DFT results

With EAM (force field), we obtain for L12 FeNi3 (Pm-3m, No. 221) an arithmetic mean of the Voigt and Reuss shear moduli of 157.5 GPa, a Young's modulus (Voigt–Reuss–Hill average) of 401.8 GPa, a ν_H of 0.276, a longitudinal wave velocity of the polycrystalline aggregate of 7.399 km s⁻¹, an aggregate shear-wave velocity V_S of 4.118 km s⁻¹ and a Debye temperature from elastic wave velocities of 626.2 K. Measurements on FeNi3 (phase not stated) find a Debye temperature of 400 K (calorimetric, approximate value, specific heat).
With PET-OMat-S (machine-learned potential), we obtain for ZrVMoGa4 (I-4m2, No. 119) an arithmetic mean of the Voigt and Reuss shear moduli of 87.18 GPa, a Young's modulus (Voigt–Reuss–Hill average) of 215.7 GPa, a highest zone-center phonon frequency of the computed cell of 285.6 1/cm, a mixing enthalpy with respect to I4/mmm ZrV2Ga4 and I4/mmm ZrMo2Ga4 of -17.89 meV/atom, a ν_H of 0.237 and a longitudinal wave velocity of the polycrystalline aggregate of 5.748 km s⁻¹.
Calculations on Sr3Pd2Ge4 (C2/m, No. 12) with MACE-MPA-0 (machine-learned potential) yield an arithmetic mean of the Voigt and Reuss shear moduli of 25.44 GPa, a Young's modulus (Voigt–Reuss–Hill average) of 65.37 GPa, a ν_H of 0.285, a longitudinal wave velocity of the polycrystalline aggregate of 3.885 km s⁻¹, an aggregate shear-wave velocity V_S of 2.132 km s⁻¹ and a Debye temperature from elastic wave velocities of 241.2 K.
Calculations on HfCl2Br2 (P2/c) with r2SCAN+D3(BJ) yield an arithmetic mean of the Voigt and Reuss shear moduli of 5.93 GPa, a Young's modulus (Voigt–Reuss–Hill average) of 15.33 GPa and a ν_H of 0.293.
With DFT-r2SCAN, we obtain for Cs3TaS2Se2 (Fmm2, No. 42) an arithmetic mean of the Voigt and Reuss shear moduli of 5.73 GPa, a Young's modulus (Voigt–Reuss–Hill average) of 15.27 GPa, a ν_H of 0.333, a longitudinal wave velocity of the polycrystalline aggregate of 2.332 km s⁻¹, an aggregate shear-wave velocity V_S of 1.167 km s⁻¹ and a Debye temperature from elastic wave velocities of 114.4 K.
With PET-OMat-S (machine-learned potential), we obtain for Ta3V3Co10 (Imm2) an arithmetic mean of the Voigt and Reuss shear moduli of 76.53 GPa, a Young's modulus (Voigt–Reuss–Hill average) of 205.9 GPa, a highest zone-center phonon frequency of the computed cell of 293.7 1/cm, a mixing enthalpy with respect to Cmmm V3Co5 and Cmmm Ta3Co5 of -10.02 meV/atom, a ν_H of 0.345 and a longitudinal wave velocity of the polycrystalline aggregate of 5.466 km s⁻¹.
With PET-MAD-S 1.6 (machine-learned potential), we obtain for V3WRh8 (C2/m) an arithmetic mean of the Voigt and Reuss shear moduli of 84.41 GPa, a Young's modulus (Voigt–Reuss–Hill average) of 224.9 GPa, a highest zone-center phonon frequency of the computed cell of 281.0 1/cm, a mixing enthalpy with respect to I4/mmm WRh2 and I4/mmm VRh2 of 5.033 meV/atom, a ν_H of 0.332 and a longitudinal wave velocity of the polycrystalline aggregate of 5.378 km s⁻¹.
Calculations on Hf3PtS8 (P2/m, No. 10) with MACE-MPA-0+D3(BJ) (machine-learned potential) yield an arithmetic mean of the Voigt and Reuss shear moduli of 20.87 GPa, a Young's modulus (Voigt–Reuss–Hill average) of 53.82 GPa and a ν_H of 0.289.
Calculations on Ru2CoAl3 (P4/nmm, No. 129) with SevenNet-0 (machine-learned potential) yield an arithmetic mean of the Voigt and Reuss shear moduli of 58.86 GPa, a Young's modulus (Voigt–Reuss–Hill average) of 159.9 GPa, an elastic stiffness c11 of 274.4 GPa, an elastic stiffness c12 of 132.1 GPa, an elastic stiffness c13 of 157.2 GPa and an elastic stiffness c33 of 246.7 GPa.
Calculations on gamma′-trinickel aluminide with PET-OMat-S (machine-learned potential) yield an arithmetic mean of the Voigt and Reuss shear moduli of 83.92 GPa, a Young's modulus (Voigt–Reuss–Hill average) of 218.8 GPa, an elastic stiffness c11 of 246.1 GPa, an elastic stiffness c12 of 155.5 GPa, an elastic stiffness c44 of 126.7 GPa and a ν_H of 0.304. Measurements on it find a shear modulus of 77.8 GPa (L1_2), a Young's modulus of 203.1 GPa (polycrystal, 298 K), a C11 of 223 GPa (single crystal, 300 K), a C12 of 149 GPa (L1_2, extrapolated to 0 K), a C44 of 125 GPa (L1_2, single crystal, 298 K) and a Poisson's ratio of 0.3 (L1_2).
Calculations on Sn2As2Te5 (P-3m1, No. 164) with rVV10 yield an arithmetic mean of the Voigt and Reuss shear moduli of 25.10 GPa, a Young's modulus (Voigt–Reuss–Hill average) of 62.38 GPa, an elastic stiffness c11 of 80.16 GPa and an elastic stiffness c12 of 20.53 GPa.
With PET-OMat-S+D3(BJ) (machine-learned potential), we obtain for tetragonal cesium strontium chloride an arithmetic mean of the Voigt and Reuss shear moduli of 9.38 GPa, a Young's modulus (Voigt–Reuss–Hill average) of 24.58 GPa, an elastic stiffness c11 of 28.35 GPa, an elastic stiffness c12 of 16.26 GPa, an elastic stiffness c13 of 14.26 GPa and an elastic stiffness c33 of 53.14 GPa.
Calculations on Ca4Ag16Bi3Sb (P-43m, No. 215) with PET-MAD-S 1.6 (machine-learned potential) yield an arithmetic mean of the Voigt and Reuss shear moduli of 18.39 GPa, a Young's modulus (Voigt–Reuss–Hill average) of 50.48 GPa, a highest zone-center phonon frequency of the computed cell of 203.9 1/cm, a mixing enthalpy with respect to F-43m CaAg4Bi and F-43m CaAg4Sb of -0.390 meV/atom, a ν_H of 0.373 and a longitudinal wave velocity of the polycrystalline aggregate of 3.247 km s⁻¹.
Calculations on Zr5NbFe3Zn3 (Cmm2, No. 35) with SevenNet-0 (machine-learned potential) yield an arithmetic mean of the Voigt and Reuss shear moduli of 23.80 GPa, a Young's modulus (Voigt–Reuss–Hill average) of 67.62 GPa, a highest zone-center phonon frequency of the computed cell of 212.4 1/cm, a ν_H of 0.421, a longitudinal wave velocity of the polycrystalline aggregate of 4.821 km s⁻¹ and an aggregate shear-wave velocity V_S of 1.783 km s⁻¹.
Calculations on YZrSe3 (P2_1/m, No. 11) with PET-MAD-S 1.6 (machine-learned potential) yield an arithmetic mean of the Voigt and Reuss shear moduli of 34.94 GPa, a Young's modulus (Voigt–Reuss–Hill average) of 89.17 GPa, a ν_H of 0.276, a longitudinal wave velocity of the polycrystalline aggregate of 4.454 km s⁻¹, an aggregate shear-wave velocity V_S of 2.478 km s⁻¹ and a Debye temperature from elastic wave velocities of 283.5 K.
With PET-OMat-S (machine-learned potential), we obtain for CoAu2CuSn4 (P3m1, No. 156) an arithmetic mean of the Voigt and Reuss shear moduli of 24.44 GPa, a Young's modulus (Voigt–Reuss–Hill average) of 66.76 GPa, an elastic stiffness c11 of 105.0 GPa, an elastic stiffness c12 of 74.33 GPa, an elastic stiffness c13 of 62.91 GPa and an elastic stiffness c33 of 138.7 GPa.
With PET-MAD-S 1.6 (machine-learned potential), we obtain for Ag2Al2S3Te (C2, No. 5) an arithmetic mean of the Voigt and Reuss shear moduli of 17.37 GPa, a Young's modulus (Voigt–Reuss–Hill average) of 47.20 GPa, a highest zone-center phonon frequency of the computed cell of 421.7 1/cm, a ν_H of 0.359, a longitudinal wave velocity of the polycrystalline aggregate of 4.239 km s⁻¹ and an aggregate shear-wave velocity V_S of 1.989 km s⁻¹.
Calculations on Rb2TaCl6 (Fm-3m, No. 225) with PET-MAD-S 1.6 (machine-learned potential) yield an arithmetic mean of the Voigt and Reuss shear moduli of 8.31 GPa, a Young's modulus (Voigt–Reuss–Hill average) of 20.92 GPa, an elastic stiffness c11 of 21.79 GPa, an elastic stiffness c12 of 10.83 GPa, an elastic stiffness c44 of 10.98 GPa and a ν_H of 0.259.
With SevenNet-0 (machine-learned potential), we obtain for Ba2SrSb2 (P-3m1) an arithmetic mean of the Voigt and Reuss shear moduli of 6.09 GPa, a Young's modulus (Voigt–Reuss–Hill average) of 16.81 GPa, an elastic stiffness c11 of 31.47 GPa, an elastic stiffness c12 of 21.43 GPa, an elastic stiffness c13 of 18.02 GPa and an elastic stiffness c33 of 32.59 GPa.
With DFT-PBEsol, we obtain for Rb2TlAs (Amm2, No. 38) an arithmetic mean of the Voigt and Reuss shear moduli of 6.90 GPa, a Young's modulus (Voigt–Reuss–Hill average) of 18.02 GPa, a ν_H of 0.305, a longitudinal wave velocity of the polycrystalline aggregate of 2.262 km s⁻¹, an aggregate shear-wave velocity V_S of 1.197 km s⁻¹ and a Debye temperature from elastic wave velocities of 117.7 K.
With PET-OMat-S (machine-learned potential), we obtain for Mg4Au5Cu (P4/mmm) an arithmetic mean of the Voigt and Reuss shear moduli of 30.09 GPa, a Young's modulus (Voigt–Reuss–Hill average) of 80.94 GPa, an elastic stiffness c11 of 104.6 GPa, an elastic stiffness c12 of 78.71 GPa, an elastic stiffness c13 of 77.26 GPa and an elastic stiffness c33 of 108.7 GPa.
With MACE-MPA-0+D3(BJ) (machine-learned potential), we obtain for lanthanum tantalate (C2/c, No. 15) an arithmetic mean of the Voigt and Reuss shear moduli of 59.29 GPa, a Young's modulus (Voigt–Reuss–Hill average) of 155.0 GPa, a ν_H of 0.307, a longitudinal wave velocity of the polycrystalline aggregate of 5.253 km s⁻¹, an aggregate shear-wave velocity V_S of 2.773 km s⁻¹ and a Debye temperature from elastic wave velocities of 385.0 K.
With DFT-r2SCAN, we obtain for YInN2 (Pmmm, No. 47) an arithmetic mean of the Voigt and Reuss shear moduli of 101.3 GPa, a Young's modulus (Voigt–Reuss–Hill average) of 254.5 GPa, a ν_H of 0.256, a longitudinal wave velocity of the polycrystalline aggregate of 6.626 km s⁻¹, an aggregate shear-wave velocity V_S of 3.794 km s⁻¹ and a Debye temperature from elastic wave velocities of 524.8 K.
Calculations on Hf4TeSe3 (C2, No. 5) with PET-OMat-S (machine-learned potential) yield an arithmetic mean of the Voigt and Reuss shear moduli of 68.86 GPa, a Young's modulus (Voigt–Reuss–Hill average) of 174.6 GPa, a highest zone-center phonon frequency of the computed cell of 223.4 1/cm, a mixing enthalpy with respect to I41md HfSe and I41md HfTe of 38.00 meV/atom, a ν_H of 0.268 and a longitudinal wave velocity of the polycrystalline aggregate of 4.468 km s⁻¹.